First-principles data

Zr3NiO [Cmcm] (-1% biaxial strain in the (001) plane) was studied in HISS, where its density of electronic states g(E) within roughly 0.2 eV on either side of the Fermi level equals 0.429 states/eV per atom, its energy relative to the unstrained structure equals 3.626 meV atom⁻¹ and its average in-plane normal stress (+ tensile, − compressive) equals -3.659 GPa. Ti3NbRu [R3m] was studied in PET-OMat-S (machine-learned potential), where its v_t (polycrystal) equals 2.691 km s⁻¹ and its elastic-constant Debye temperature T_D equals 355.0 K. Within r²SCAN, MgTiPtIr [F-43m] is found to have a theoretical density of 12.63 g/cc, an average nearest-neighbor distance ⟨d_NN⟩ of 2.697 Å, a lattice constant a of 6.229 Å and a mean distance d_avg of the 8 nearest atoms from the Ir site of 2.697 Å. Within r²SCAN-L, Zr2Mo3Ir [No. 166] (+3% shear, axes [11-20] and [1-100]) is found to have a density of electronic states g(E) within roughly 0.2 eV on either side of the Fermi level of 0.773 states/eV per atom. Within DD-r²SCANH, TaNO [No. 12] (-1.2% isotropic strain within the (100) plane) is found to have a calculated E_g of 3.76 eV. Experimentally, unstrained TaNO (C2/m) has an optical gap of 2.15 eV (roughly, at an unstated temperature). WMo [Cmmm] was studied in r²SCAN, where its heat of formation equals 0.00 eV per atom. RbKHgTe [I-4m2] was studied in PBEsol, where its cell volume per atom equals 36.1 Å^3/atom. Within r²SCAN, Mo2Co3Cu [No. 187] (remark: without LO-TO splitting) is found to have a highest-frequency Γ mode without LO–TO splitting of 270 cm^-1.